Computed values

At the MACE-MPA-0 (machine-learned potential) level, chalcopyrite ZnSnAs2 shows a bulk modulus of 60 GPa.
When Mg0.2Zn0.8O (wurtzite, P63mc) is measured, the band gap is 3.58 eV (film, 300 K, UV-Vis transmittance and reflectance). According to LC-ωPBE, Ag substituting for Zn (site 2 of 2) in MgZn4O5 (Immm) (1 in 20) has a theoretical widest gap near the Fermi level of 7.115 eV, a theoretical gap between filled and empty levels of 7.115 eV, a net spin moment of the cell of 1 μB and a largest spin moment on one atom of 0.586 μB.
According to PBEsol, the (100) surface of AuAg2 (Immm, No. 71) (5.7 Å film) (remark: doubtful) has a work function of 4.48 eV.
According to LDA, the (100) surface of Cu5Al2Si (I4/mmm, No. 139) (7.5 Å film) (remark: doubtful: the cells may differ in a second way, such as a distortion that only some of them made, so their differences needn't come from the stated change) has a density of states within about 0.2 eV of the Fermi level of 0.278 states/eV per atom.
According to r²SCAN, Sn substituting for Ag in hcp Ag (P63/mmc) (1 in 36) (remark: doubtful) has a substitution energy of -0.19 eV.
At the PBEsol level, a neutral vacancy on the hafnium sublattice (VHf) in Hf3Ti2Pt3 (P63/mcm, No. 193) (32-atom cell, from the pure elements) shows a formation energy of 3.57 eV.
According to MVS, a free-standing 2D crystal of TaMoS3Se (Cm, No. 8) (1 layer) has a density of states within about 0.2 eV of the Fermi level of 0.445 states/eV per atom.
At the BEEF-vdW level, a substitutional iron impurity at the aluminum site (FeAl) (site 3 of 8) in Ti2TaMoAl8 (Pmm2, No. 25) (1 in 16) (remark: doubtful: it includes the strain energy of another functional's geometry) shows a substitution energy of 0.12 eV.
At the PET-OMat-S+D3(BJ) (machine-learned potential) level, Sn5GeSe12 (C2, No. 5) shows a shear modulus (Hill average) of 8.07 GPa, a Young's modulus (Hill average) of 20.56 GPa, a highest zone-centre vibration of the computed cell of 280.2 cm⁻¹, an energy of mixing from GeSe2 and SnSe2 in the Fdd2 structure of 4.301 meV/atom, a Poisson's ratio (Hill average) of 0.273 and a longitudinal speed of sound in a polycrystal of 2.398 km/s.
At the AM05 level, the (11-20) surface of MgZn2O3 (P-3m1, No. 164) (9.0 Å film) (remark: doubtful: it includes the strain energy of another functional's geometry) shows a surface energy of 2.02 J/m².
According to r2SCAN+rVV10, Nb4Co3Ni3Al2 (Pm) has a volume of 13.0 Å³ per atom.
According to r2SCAN+D3(BJ), a substitutional titanium impurity at the strontium site (TiSr) in SrHfO3 (Pnma, No. 62) (1 in 8) has a net spin moment of the cell of 2 μB and a largest spin moment on one atom of 1.492 μB.
According to HSE06, CrCoPt2 (P4/mmm) has a net magnetic moment of 1.53 μB per atom.
According to vdW-DF2, the (11-20) surface of CsRhSe2 (P-3m1, No. 164) (9.7 Å film) has a theoretical band gap of 0.21 eV.
At the r²SCAN level, InSb2Se (P-1, No. 2) shows a volume of 34.8 Å³ per atom.
According to BEEF-vdW, Sc3Ir2Cu (P4/mmm) has a density of states within about 0.2 eV of the Fermi level of 0.463 states/eV per atom.
At the PET-OMAD-S (machine-learned potential) level, the (001) surface of LaAsP (P21/c, No. 14) (10.1 Å film) shows a surface energy of 0.83 J/m².
At the PBEsol level, a neutral vacancy on the sulfur sublattice (VS) in Y2SiS (I41/amd, No. 141) (32-atom cell) shows a density of states within about 0.4 eV of the Fermi level of 0.345 states/eV per atom.
According to HSE06, the (110) surface of Mo2RhNi (Pmmm) (8.8 Å film) has a density of states within about 0.2 eV of the Fermi level of 0.653 states/eV per atom.
At the r²SCAN level, a neutral Sn-on-Si antisite (site 5 of 7) in SnGe4Si7 (P3m1) (36-atom cell) shows a mean outward shift of the defect site's first shell of neighbours of 0.174 Å and a largest shift of a host atom of 0.221 Å.
According to HSE06, a substitutional gallium impurity at the cobalt site (GaCo) in Co2AlSi2 (P-3m1, No. 164) (1 in 12) (remark: doubtful: it includes the strain energy of another functional's geometry) has a substitution energy of 1.73 eV.
At the WC level, ordered PbS0.4Se0.6 (C2/m, No. 12) shows a theoretical widest gap near the Fermi level of 0.280 eV and a theoretical gap between filled and empty levels of 0.280 eV.
At the r²SCAN level, the (110) surface of LaZn4 (Cmcm, No. 63) (10.6 Å film) shows a density of states within about 0.2 eV of the Fermi level of 0.609 states/eV per atom.
At the HSE06 level, the (010) surface of Ba6PtS5 (C2/m, No. 12) (13.4 Å film) shows a surface energy of 0.69 J/m².
According to r2SCAN+rVV10, the (10-10) surface of Y2RhGa3 (P63/mmc, No. 194) (14.2 Å film) has a surface energy of 1.33 J/m².
According to r2SCAN+SOC, La3Rh2PtSn3 (P-62m, No. 189) has a theoretical band gap of 0.00 eV.
According to PBEsol, the (100) surface of C49 ZrSi2 (3.7 Å film) (remark: doubtful) has a density of states within about 0.2 eV of the Fermi level of 0.857 states/eV per atom.
According to PET-OMAD-S (machine-learned potential), RhAu2Zn5 (Fmmm, No. 69) has a volume of 14.3 Å³ per atom.
According to MS0, the (101) surface of La2Pd2Sn (P4/mbm, No. 127) (12.2 Å film) has a work function of 2.84 eV.
At the HSE06 level, a free-standing 2D crystal of MoSeTe (P63mc, No. 186) (2 layers) shows a theoretical smallest direct gap of 1.073 eV and a hole mass (harmonic mean over directions) of 0.726 m_e.
At the HSE06 level, Ni7Ge (P-6m2, No. 187) shows a density of states within about 0.4 eV of the Fermi level of 0.293 states/eV per atom, a spin polarisation near the Fermi level of -19.71 % and a largest spin moment on one atom of 0.923 μB.
According to HSE06, Ti2V10CrMo3 (Pmmm, No. 47) has a formation energy of 0.07 eV per atom.